First-principles data

[PBEsol] α-Zn2V2O7 (space group C2/c): calculated Eg^dir = 2.502 eV
[HSE06] C6H16I2N2Pd (space group C2/c, No. 15): calculated Eg^dir = 2.677 eV, hole effective mass (harmonic mean over directions) = 2.095 m₀
[r2SCAN] WMoO6 (space group P4/mmm, No. 123), under 5 GPa: calculated Eg^dir = 0.596 eV
[r2SCAN] fluorite calcium fluoride: calculated Eg^dir = 8.293 eV; vs experiment: smallest direct gap = 12.1 eV (far-UV reflectance)
[WC] BaBiCuS3 (space group Cmcm, No. 63): calculated Eg^dir = 1.502 eV
[LAK] Cs2HfBr5I (space group I4mm, No. 107): calculated Eg^dir = 3.358 eV
[r2SCAN] ZrSeTe (space group I212121, No. 24): calculated Eg^dir = 1.650 eV
[vdW-DF] SnMg2S3 (space group P3m1, No. 156): calculated Eg^dir = 1.416 eV
[revTPSS] Sb2O3 (space group Pccn), -2.25% uniaxial strain along [001], other dimensions held: calculated Eg^dir = 1.832 eV; vs experiment: unstrained Sb2O3 (orthorhombic, Pccn): optical gap = 3.3 eV
[HSE06+D3(BJ)] C5H5Cl3GaN (space group P21/c, No. 14): calculated Eg^dir = 5.376 eV, polycrystalline shear modulus in the Voigt-Reuss-Hill approximation = 4.30 GPa, modulus of elasticity (Hill average) = 11.22 GPa, Poisson's ratio (Voigt–Reuss–Hill average) = 0.305
[evGW@r²SCAN] CsHgScCl6 (space group P312, No. 149): calculated Eg^dir = 6.282 eV
[HSE06+D3(BJ)] C4Cl2F6Te (space group C2/c): calculated Eg^dir = 4.227 eV, hole effective mass (harmonic mean over directions) = 2.345 m₀
[HSE06] LaPS (space group Pnma, No. 62), +3% axial strain along [100] at fixed cross-section: calculated Eg^dir = 1.262 eV, strain energy = 8.457 meV per atom, longitudinal stress in uniaxial tension (+) or compression (−) = 3.821 GPa
[GW (G0W0 from r²SCAN)] Al2Se3 (space group Pna21): calculated Eg^dir = 2.127 eV; vs experiment: Al2Se3 (wurtzite, P63mc): band gap = 3.1 eV (298 K)
[r2SCAN] molybdenum ditelluride (MoTe2) (space group P-6m2, No. 187): calculated Eg^dir = 1.091 eV; vs experiment: MoTe2 (P63/mmc): smallest direct gap = 1.06 eV (spectroscopic ellipsometry)
[vdW-DF-cx] IrInS4 (space group P2/m, No. 10), with the lattice vectors of IrAuS4 (remark: doubtful: the gap is so narrow that the bands may be crossed or inverted): calculated Eg^dir = 0.556 eV
[DD-RSH-CAM] BaAg2SiTe3Se (space group Cmm2): calculated Eg^dir = 1.287 eV
[rVV10] C24H16F4I2N2 (space group P-1, No. 2), -1.2% axial strain in the [010] direction (remark: doubtful: the cells may differ in a second way, such as a distortion that only some of them made, so their differences needn't come from the stated change): calculated Eg^dir = 3.231 eV
[WC] Y6ScInN8 (space group P2/m, No. 10): calculated Eg^dir = 0.426 eV
[HSE06+D3] C5H5BrIN (space group P21/m, No. 11): calculated Eg^dir = 3.163 eV
[HSEsol] Sr2HfSe4 (space group I4/mmm, No. 139): calculated Eg^dir = 1.163 eV
[r2SCAN] Hg4Zn4SeSTe6 (space group P1, No. 1): calculated Eg^dir = 0.214 eV
[r2SCAN] Y2SnTe4 (space group Cm, No. 8), under 1.5 GPa: calculated Eg^dir = 0.837 eV
[HSE06] NaBiZr2O6 (space group C2/m, No. 12): calculated Eg^dir = 4.383 eV, hole effective mass (harmonic mean over directions) = 1.541 m₀
[B3PW91] LiAs3O8 (space group C2/m, No. 12): calculated Eg^dir = 3.427 eV
[GW (G0W0 from r²SCAN)] Ge2SeTe (space group Cm, No. 8), -1.5% equibiaxial strain in (001): calculated Eg^dir = 0.844 eV
[DD-RSH-CAM] C5H5FIN (space group P21/m, No. 11), under 1.5 GPa: calculated Eg^dir = 4.365 eV
[MN12-SX] CdI2-type hafnium diselenide, -1.5% axial strain in the [0001] direction: calculated Eg^dir = 2.295 eV, hole effective mass (harmonic mean over directions) = 0.347 m₀; vs experiment: unstrained HfSe2 (1T, P-3m1): smallest direct gap = 2.02 eV (reflectivity)
[GW (G0W0 from r²SCAN)] BaSr2Sc2O6 (space group I4/mmm): calculated Eg^dir = 3.289 eV
[r2SCAN] Ga4AlP5 (space group I-4m2, No. 119), under 3 GPa: calculated Eg^dir = 1.802 eV
[HSE06] HfV2WO10 (space group P4, No. 75): calculated Eg^dir = 2.562 eV, optical transition energy (median) = 7.492 eV
[HSE06] Li2SrAsP (space group I4mm, No. 107): calculated Eg^dir = 1.206 eV